First-principles data

With r2SCAN meta-GGA, we obtain for Al2LuO6Y (space group I-42m) (at 10 GPa) a mean atomic volume of 9.5 Å3/atom.
With GFN1-xTB (tight binding), we obtain for AlB5N6 (space group R3) a mean atomic volume of 6.8 Å3/atom.
Calculations on Fe2MnNi6Pd3 (space group Pm) (-0.75% uniaxial strain along [001]) with MACE-MPA-0 (machine-learned potential) yield a mean atomic volume of 12.5 Å3/atom.
Calculations on NiPd (space group P-3m1) with EAM (force field) yield a mean atomic volume of 13.2 Å3/atom.
With r2SCAN meta-GGA, we obtain for NbP2Ta (space group Imm2) (+1.5% biaxial strain in the (001) plane) a mean atomic volume of 16.1 Å3/atom.
Calculations on C4Pd4SrY (space group F222) with MACE-MPA-0 (machine-learned potential) yield a mean atomic volume of 14.5 Å3/atom.
With DFT (PBE), we obtain for CoGa5Ti (space group P4/mmm) (at 3 GPa) a mean atomic volume of 15.2 Å3/atom.
With GFN1-xTB (tight binding), we obtain for Ge2SiSn (space group P63mc) (+1.6% biaxial strain in the (0001) plane) a mean atomic volume of 26.3 Å3/atom.
Calculations on Co2FeNi (space group P4/mmm) with DFT (PBE) yield a mean atomic volume of 11.1 Å3/atom.
Calculations on MgZnO2 (space group Cmmm) with DFT (PBE) yield a mean atomic volume of 12.8 Å3/atom.
Calculations on HgTe2Zn (space group P-4m2) (-1.5% uniaxial strain along [110]) with DFT (PBEsol) yield a mean atomic volume of 31.0 Å3/atom.
Calculations on Si4Ti3Zr (space group Pm) (+0.5% biaxial strain in the (001) plane) with r2SCAN meta-GGA yield a mean atomic volume of 15.6 Å3/atom.
With PET-MAD-S 1.6+D3(BJ) (machine-learned potential), we obtain for Cs4BiTaCl12 (space group R-3m) a mean atomic volume of 31.4 Å3/atom.
With MACE-MPA-0 (machine-learned potential), we obtain for monoclinic dicopper tin trisulfide (-2.4% uniaxial strain along [010]) a mean atomic volume of 20.2 Å3/atom. Measurements on unstrained Cu2SnS3 (Cc) find a volume of 20.11 Å³/atom (diffraction).
With PET-OMAD-S (machine-learned potential), we obtain for ZrCoBi (space group F-43m) (+1.5% uniaxial strain along [110]) a mean atomic volume of 19.4 Å3/atom.
With MACE-MPA-0 (machine-learned potential), we obtain for Hf4N7NbZr2 (space group C2/m) a mean atomic volume of 11.8 Å3/atom.
Calculations on B1 lanthanum phosphide (-3% biaxial strain in the (001) plane) with DFT (PBEsol) yield a mean atomic volume of 25.4 Å3/atom. Measurements on unstrained LaP (Fm-3m) find a volume of 27.34 Å³/atom (diffraction).
With vdW-DF2, we obtain for SSeSn (space group P3m1) a mean atomic volume of 28.6 Å3/atom.
With DFT-LDA, we obtain for GaInN2 (space group P3m1) a mean atomic volume of 13.2 Å3/atom.
Calculations on rock-salt TiN (space group Fm-3m) (-1.5% biaxial strain in the (001) plane) with optB86b-vdW yield a mean atomic volume of 9.2 Å3/atom. When unstrained TiN (Fm-3m) is measured, the volume is 9.49 Å³/atom (diffraction).
With SevenNet-0 (machine-learned potential), we obtain for CN2Nb4Si (space group C2/m) a mean atomic volume of 13.3 Å3/atom.
With rigid-ion Morse (force field), we obtain for BaSrO2 (space group R-3m) (-2.4% biaxial strain in the (11-20) plane) a mean atomic volume of 18.3 Å3/atom.
With DFT (PBE), we obtain for SeTeZn2 (space group P3m1) a mean atomic volume of 26.5 Å3/atom.
With PET-OMat-S (machine-learned potential), we obtain for Al3GaN4 (space group Cm) a mean atomic volume of 10.9 Å3/atom.